Calculated properties

| Formula | Space group | Case | lab value | Method | Static ε$_r$ |
|---|---|---|---|---|---|
| Al$_2$PAs | P3m1 | -3% uniaxial strain along [0001] | - | PBEsol | 11.1 |
| LiO$_3$Cl | Pnma | - | - | PBEsol | 6.7 |
| α-potassium hydrogen difluoride | - | +0.75% uniaxial strain along [110] | - | PBEsol | 6.1 |
| rock-salt SrSe | Fm-3m | +1.2% uniaxial strain along [001] | unstrained SrSe (Fm-3m): static permittivity 8.5 | PBEsol | 11.7 |
| alpha-PbO2-type tin dioxide | - | -2.25% uniaxial strain along [100] | unstrained SnO2 (cassiterite, P42/mnm): static permittivity 14 (natural mineral grains) | PBEsol | 12.8 |
| In$_2$SeS | Pmn2$_1$ | - | - | PBEsol | 21.2 |
| CaF$_2$ (calcium fluoride) | Pnnm | - | CaF2 (fluorite, Fm-3m): static permittivity 6.79 (radio frequency) | r2SCAN+D4 | 6.3 |
| rock-salt ytterbium monoselenide | - | +1% biaxial strain in the (001) plane | - | PBEsol | 12.3 |